rhombohedral NiSe: theory against experiment

Lattice constant c
- calculated, GGA-PBEsol: 3.291 Å
- calculated, r²SCAN: 3.318 Å
- calculated, rev-vdW-DF2: 3.329 Å
- expt.: 3.333 Å (millerite type)
- expt.: 3.28 Å (X-ray diffraction)
- expt.: 3.351 Å (millerite type, below room temperature, hexagonal cell, X-ray diffraction)

Density
- calculated, GGA-PBE: 7.09 g/cm³
- calculated, GGA-PBEsol: 7.458 g/cm³
- calculated, r2SCAN+rVV10: 7.26 g/cm³
- calculated, r²SCAN: 7.15 g/cm³
- calculated, rev-vdW-DF2: 7.202 g/cm³
- expt.: 7.23 g/cm³ (mäkinenite)
- expt.: 7.114 g/cm³ (γ, millerite type, powder, X-ray)

Lattice constant a
- calculated, rev-vdW-DF2: 9.953 Å
- calculated, r²SCAN: 9.943 Å
- calculated, GGA-PBEsol: 9.836 Å
- expt.: 10.005 Å (millerite type, below room temperature, hexagonal cell, X-ray diffraction)